Computed values

cubic intermetallic ScCdNi4 (F-43m), uniaxial strain ∥ [001]: -2% by r²SCAN => mean atomic volume 13.1 Å^3/atom
HfAu2Mg (P4/mmm) by r2SCAN+SOC => formation enthalpy -0.56 eV per atom
cubic Ba2ScAsO6 (Fm-3m) by r²SCAN => a 8.012 angstrom, crystallographic density Dx 6.335 g/cm3, average nearest-neighbor distance ⟨dNN⟩ 2.091 angstrom
orthorhombic intermetallic Re2FeSn3 (Cmmm) by HSE12s (remark: doubtful) => mean atomic volume 19.9 Å^3/atom
rhombohedral Sr2BiSbO6 (R-3), at 8 GPa by GW (G0W0@HSE06) => computed electronic band gap 3.97 eV
orthorhombic intermetallic Zr3CoAu5Al3 (Imm2) by HSEsol+SOC => computed electronic band gap 0.00 eV
W5Ta4 (C2/m) by HSE06 => computed electronic band gap 0.00 eV
tetragonal Cs2ZnF5 (cesium zinc fluoride) (P4/mmm), (001) in-plane biaxial strain of +1% by MACE-MPA-0 (machine-learned potential) => mean atomic volume 25.2 Å^3/atom
monoclinic magnesium metavanadate (C2/m), at 4 GPa by HSE06 => computed minimum direct band gap 3.955 eV
SrRuSn3 (I4mm) by rev-vdW-DF2 (remark: doubtful: it includes the strain energy of another functional's geometry) => formation enthalpy -0.26 eV per atom
cubic BaSrMnTeO6 (F-43m) by GGA-PBEsol (remark: not the ground state) => formation enthalpy -2.07 eV per atom
trigonal tellurium (P3121), uniaxial [0001] strain of +1%, laterally clamped by r²SCAN => lowest ω_opt(Γ) (< 0 if imaginary) 79.61 cm⁻¹
IrSe2 (P42/mnm) by r²SCAN => mean atomic volume 20.7 Å^3/atom; vs measured: IrSe2 (Pnma): volume 19.35 Å³/atom (diffraction)
Ag2CdSnTe4 (I-42m) by GGA-PBEsol => mean atomic volume 32.8 Å^3/atom
orthorhombic intermetallic HfPd (Pmma) by r²SCAN => mean atomic volume 18.2 Å^3/atom
monoclinic intermetallic TaV3Ga4 (Cm) by r2SCAN+rVV10+SOC => computed electronic band gap 0.00 eV
monoclinic LaInSe2 (lanthanum indium selenide) (P21) by PBE0 => mean atomic volume 28.0 Å^3/atom
monoclinic TiAsTe (C2/m) by PBEsol+DMFT => long-time d-shell moment in the paramagnet (maximum over sites) 0.000 μB, maximum instantaneous local moment of a d shell 1.612 μB, quasiparticle mass enhancement 1.095
InGa4P2As3 (R3m) by GGA-PBEsol => formation enthalpy -0.30 eV per atom
rhombohedral CdAlSbSe (R3m), (0001) in-plane biaxial strain of -3% by evGW0@r2SCAN => computed electronic band gap 1.43 eV
rhombohedral bismuth scandate (R3c) by r²SCAN => formation enthalpy -2.58 eV per atom
tetragonal Li4OBr2 (I4/mmm), uniaxial strain ∥ [110]: +0.75% by HSE06 => a 3.914 angstrom, c lattice constant 13.77 angstrom, crystallographic density Dx 3.204 g/cm3, average nearest-neighbor distance ⟨dNN⟩ 2.152 angstrom, shortest Li nearest-neighbour distance 1.873 angstrom, maximum first-shell bond length around lithium 1.957 angstrom
triclinic ordered ZnSn0.5Si0.5AsP (P1) by HSE06 => average distance from P to its 4 nearest neighbors 2.393 angstrom
Sc2C (P63mc) by GGA-PBEsol => density of states within about 0.2 eV of the Fermi energy 0.861 states/eV per atom, Drude ħω_p (rms average over x, y and z) 2.183 eV, in-plane Drude plasma frequency 2.505 eV, Drude plasma frequency for light polarized along c 1.321 eV, direction-averaged ρλ 19.48 10⁻¹⁶ Ω m², resistivity–mean free path product in the basal plane 15.10 10⁻¹⁶ Ω m²
trigonal SiGe4C (P3m1) by r2SCAN+D3(BJ) => computed electronic band gap 0.00 eV
hexagonal intermetallic SrAgBi (P63mc) by r²SCAN => crystallographic density Dx 7.436 g/cm3, average nearest-neighbor distance ⟨dNN⟩ 3.053 angstrom, a 4.904 angstrom, c lattice constant 8.675 angstrom, mean distance d_avg of the 14 nearest atoms from the Sr site 3.678 angstrom
Ba2CuAgO3 (Cm) by GGA-PBEsol => formation enthalpy -1.61 eV per atom
MnP-type nickel monosilicide, uniaxial strain ∥ [100]: -2% by r²SCAN => computed electronic band gap 0.00 eV; vs measured: unstrained NiSi (Pnma): band gap 0 eV (a metal, no gap)
triclinic MnSnF6 (manganese tin fluoride) (P-1) by HSE06 (remark: not the ground state) => mean atomic volume 16.1 Å^3/atom; vs measured: MnSnF6 (R-3): volume 14.93 Å³/atom (diffraction)
α-Al4SiC4, uniaxial strain ∥ [11-20]: +2.25% by r2SCAN+D3(BJ)-ATM => lowest ω_opt(Γ) (< 0 if imaginary) 84.87 cm⁻¹, mean high-frequency relative permittivity 7.162, direction-averaged n(0) 2.676
TiAs2S6 (R3), -0.75% biaxial strain in the (0001) plane by rVV10 => mean atomic volume 24.0 Å^3/atom
BeZnGe2Bi4 (I-4) by SevenNet-l3i5 (machine-learned potential) => formation enthalpy 0.22 eV per atom